Computed values

| Compound | Space group | System | measured | Functional | Remark | Result |
|---|---|---|---|---|---|---|
| (001)-oriented Hf2NbN3 surface | Immm | film 4.7 angstroms in thickness | - | PBEsol | - | average DOS within approximately ±0.2 eV of the Fermi level 0.696 states/eV per atom |
| (100)-oriented AgIn surface | C2/m | film 9.6 angstroms in thickness | - | optB88-vdW | doubtful: the k-mesh, or the interpolation on it, may be too coarse | work function 4.25 eV |
| PdNiGe2 | Pmn21 | (100) surface, 7.0 Å film | - | PBEsol | - | surface energy per unit area 1.47 J m-2 |
| ordered CdTe0.5S0.5 | P-4m2 | As dopant on a S site, 1 in every 8 substituted | - | revPBE | - | theoretical largest Eg near the Fermi energy 0.410 eV; theoretical E_LUMO − E_HOMO 0.000 eV |
| ZrTaNb2N4 | P3m1 | vanadium dopant on a Ta site, 1 in every 4 substituted | - | r2SCAN | - | average DOS within approximately ±0.4 eV of the Fermi level 0.257 states/eV per atom |
| Ni3CuAl4 | R-3m | Ga dopant on an Al site (14-fold site), dopant: Ga, 25% | - | WC | - | average DOS within approximately ±0.4 eV of the Fermi level 0.335 states/eV per atom |
| (10-10)-oriented YAuSn surface | P6_3mc | film 16.3 angstroms in thickness | - | r2SCAN | doubtful: it includes the strain energy of another functional's geometry | surface energy per unit area 1.39 J m-2 |
| ZrSiO4 | - | (110)-cut slab, approximately 9 Å thick | - | PBEsol | - | theoretical electronic band gap 4.29 eV |
| (11-20)-oriented ZrTaCN surface | P3m1 | film 7.9 angstroms in thickness | - | PBE | - | average DOS within approximately ±0.2 eV of the Fermi level 0.462 states/eV per atom |
| HfPtSe2Te2 | Pm | 2D sheet, 1L nanosheet | - | PBE+D3(BJ) | - | formation energy -0.51 eV per atom |
| Al3PAsSb | P3m1 | (11-20) surface, 8.2 Å film | - | PBE | - | VBM depth below vacuum 5.15 eV |
| (11-20)-oriented ordered InP0.5Sb0.5 surface | R3m | film 6.7 angstroms in thickness | - | PBE | - | VBM depth below vacuum 4.86 eV |
| Sn3ZnO4 | I4mm | Sb dopant on a Sn site (site 1 of 2), dopant: Sb, 8.33% | - | PBE+D3(BJ) | doubtful | cell length c 9.184 Å; change in cell volume per atom -1.665 % |
| MgSiO3 | R3c | neutral Si-on-Mg antisite defect, 40 atoms/cell | - | PBE0 | - | theoretical E_LUMO − E_HOMO 4.359 eV |
| (11-20)-oriented FePd surface | R-3m | film 5.3 angstroms in thickness | - | PBEsol | - | average nearest-neighbor distance 2.486 Å; film thickness measured between the outermost atomic centers 4.024 Å; shortest nearest-neighbor distance 2.408 Å |
| AlInGa2S6 | R3 | - | - | PBEsol | - | harmonic mean of the directional hole effective masses 0.606 mₑ; G_VRH 34.66 GPa; isotropic Young's modulus in the Voigt–Reuss–Hill (VRH) scheme 92.66 GPa; Γ-point frequency of the computational cell's topmost phonon branch 377.0 cm^-1; enthalpy of mixing ΔH_mix from the R3c end members InGaS3 and AlGaS3 1.581 meV/atom; Poisson's ratio νH in the Hill approximation 0.337 |
| (10-10)-oriented wurtzite CuCl surface | - | film 6.6 angstroms in thickness | - | r2SCAN | doubtful: the cells may differ in a second way, such as a distortion that only some of them made, so their differences needn't come from the stated change | electron affinity (EA) 3.70 eV |
| (11-20)-oriented Li2CdSnGe2 surface | R3m | film 4.5 angstroms in thickness | - | PBE | - | electron affinity (EA) 3.46 eV |
| ordered GeS0.25Se0.75 | Pmc2_1 | - | - | LDA | - | volume per atom 21.0 Å^3/atom |
| In3GaAlSb5 | R3m | - | - | PBEsol | - | formation energy -0.07 eV per atom |
| (100)-oriented ordered MgS0.6Te0.4 surface | I-4m2 | film 8.6 angstroms in thickness | - | SevenNet-l3i5 (machine-learned potential) | - | surface energy per unit area 0.41 J m-2 |
| (11-20)-oriented ferroelectric LiNbO3 surface | R3c | film 5.1 angstroms in thickness | LiNbO3 (R3c): electron affinity = 1.5 eV | PBEsol | - | electron affinity (EA) 2.78 eV |
| Cd3Hg3S2Se4 | P3m1 | Cl dopant on a Se site (site 2 of 4), 1 in every 12 substituted | - | r2SCAN | - | substitution energy -0.21 eV |
| SnGeSeTe | R3m | (11-20) surface, 6.3 Å film | - | PBEsol | - | VBM depth below vacuum 4.54 eV |
| alpha-quartz SiO2 | P3_221 | - | volume = 12.62 Å³/atom (diffraction) | PET-OMat-S (machine-learned potential) | - | volume per atom 13.3 Å^3/atom |
| Mg2Pd3O8 | P6_3mc | - | - | r2SCAN | - | theoretical largest Eg near the Fermi energy 1.160 eV; theoretical E_LUMO − E_HOMO 1.160 eV |
| ordered Mo0.5W0.5O3 | P4mm | neutral missing Mo atom, 32 atoms/cell | - | PBE | - | average displacement of first-nearest-neighbor atoms away from the defect site -0.134 Å; largest displacement of a host atom 0.876 Å |
| (100)-oriented α-MgH2 surface | - | film 6.8 angstroms in thickness | - | r2SCAN+D3(BJ) | - | electron affinity (EA) 2.47 eV |
| VSiC2 | P3m1 | Bi dopant on a vanadium site (site 2 of 2), dopant: Bi, 25% | - | LDA | - | average DOS within approximately ±0.4 eV of the Fermi level 0.274 states/eV per atom |
| Zr2SnPtS8 | C2/m | - | - | PBEsol | doubtful: it includes the strain energy of another functional's geometry | formation energy -0.91 eV per atom |
| HfNi2Si2 | I4/mmm | - | - | PBEsol | - | formation energy -0.82 eV per atom |
| Pd2AuSn2 | P3m1 | (11-20) surface, 6.7 Å film | - | WC | doubtful | average DOS within approximately ±0.2 eV of the Fermi level 0.402 states/eV per atom |